Calculated properties

1. 1T-lithium titanium disulfide: HISS density of states within about 0.4 eV of the Fermi energy 0.375 states/eV per atom
2. Hf4ZrTiN2 (Cmmm), 2 + 2 superlattice: LDA ΔH_f -1.1 eV atom⁻¹
3. Y2CuAgO4 (P-3m1, trigonal), periodic 2/2 multilayer: BEEF-vdW ΔH_f -2.4 eV atom⁻¹
4. Cu2AlFeS4 (I-4, tetragonal): PBEsol ΔH_f -0.6 eV atom⁻¹
5. InBiTeSe (R3m), 1 + 1 superlattice: PBEsol G_H 23.86 GPa, Young's modulus (Voigt–Reuss–Hill average) 59.68 GPa, highest Gamma-point phonon wavenumber of the calculated cell 119.5 1/cm, ν_H 0.250, longitudinal wave speed c_L in a polycrystal 3.106 km s⁻¹, v_t (polycrystal) 1.792 km s⁻¹
6. cubic trivanadium silicide: PBEsol average volume per atom 13 Å^3/atom [experiment: volume 13.24 Å³/atom (diffraction)]
7. Ta2Nb2FePt (Cmmm, orthorhombic), periodic 2/2 multilayer: PBEsol average volume per atom 16 Å^3/atom
8. InGa2As2Sb (Imm2, orthorhombic): r²SCAN average volume per atom 27 Å^3/atom
9. Pt4NiCu3 (P4/mmm, tetragonal): r²SCAN ΔH_f -0.2 eV atom⁻¹
10. TiGeO4 (P21, monoclinic), periodic 4/4 multilayer: PBEsol+DMFT long-time d-shell moment in the paramagnet (maximum over sites) 0.028 μB, largest instantaneous d-shell moment m_inst 1.199 μB
11. YInO3 (P63/mmc): PBEsol average volume per atom 14 Å^3/atom [experiment: YInO3 (P63cm): volume 13.86 Å³/atom (diffraction)]
12. Zr4CoRh (P4/mmm, tetragonal), periodic 1/1 multilayer: revTPSS (remark: doubtful: it includes the strain energy of another functional's geometry) ΔH_f -0.4 eV atom⁻¹
13. Po3Bi2, 2D sheet: rev-vdW-DF2 calculated min. direct gap 0.583 eV
14. InHS (P-1, triclinic): LDA direction-averaged hole mass m_h (harmonic mean) 1.972 m0
15. FeCo4ZnGa2 (P4/mmm): PBEsol net spin moment 0.6 μB/atom
16. 2H-gold: r²SCAN-L average volume per atom 18 Å^3/atom [experiment: volume 17.77 Å³/atom (diffraction)]
17. ordered Zr0.5Ti0.5Te0.25S0.25Se1.5 (Pm, monoclinic), periodic 2/2 multilayer: rev-vdW-DF2 density of states within about 0.4 eV of the Fermi energy 0.350 states/eV per atom
18. Ta5VPdAu (Pmm2, orthorhombic), periodic 3/3 multilayer: PBEsol ΔH_f -0.1 eV atom⁻¹
19. ordered KZr0.5Ti0.5O3 (P2/m, monoclinic), periodic 2/2 multilayer: r²SCAN average volume per atom 13 Å^3/atom
20. orthorhombic tungsten semicarbide: HSE06 calculated bandgap energy 0.0 eV [experiment: band gap 0 eV (orthorhombic, metallic, no gap)]
21. 2H-tantalum(IV) sulfide (P63/mmc, hexagonal): rSCAN calculated bandgap energy 0.0 eV
22. ordered Si0.5Ge0.5 (P21, monoclinic), periodic 2/2 multilayer: PBEsol average volume per atom 19 Å^3/atom
23. Mn2FeGa (P4/mmm, tetragonal): PET-OMat-S (machine-learned potential) (remark: doubtful: it relaxed to a cell whose proportions differ from the given one's by over 8%) ΔH_f -0.1 eV atom⁻¹
24. LaCePt8 (P4/mmm), 1 + 1 superlattice: LDA (remark: doubtful) refractive index n (λ = 589 nm) 3.633
25. IrGaSi (P2/m, monoclinic), periodic 1/1 multilayer: TM density of states within about 0.4 eV of the Fermi energy 0.332 states/eV per atom
26. CoGe (Pnma): r²SCAN average volume per atom 13 Å^3/atom
27. B2 MgLi (Pm-3m): HSE06 density of states within about 0.4 eV of the Fermi energy 0.355 states/eV per atom
28. Mg2YSi2 (I4/mmm, tetragonal): PBEsol average volume per atom 20 Å^3/atom
29. chromium thiochloride, 2D sheet, parallel-stacked bilayer, Cl on top of Cr: HSE06 (remark: doubtful) valence band maximum below the vacuum level 7.9 eV
30. Au2InSn (P-6m2), 1 + 1 superlattice: PBEsol v_t (polycrystal) 1.382 km s⁻¹, Debye temperature (elastic) 165.8 K
31. MgAu2Al (P63/mmc, hexagonal): rSCAN density of states within about 0.4 eV of the Fermi energy 0.207 states/eV per atom
32. Cu2ScAlO4 (R-3m), 2 + 2 superlattice: r²SCAN calculated density 4.805 g/cm^3, average distance from each atom to its closest neighbor 1.889 angstrom, unit cell dimension a 3.031 angstrom, unit cell dimension c 68.54 angstrom, average bond length from Al to its 6 closest atoms 1.974 angstrom, average bond length from Sc to its 6 closest atoms 2.070 angstrom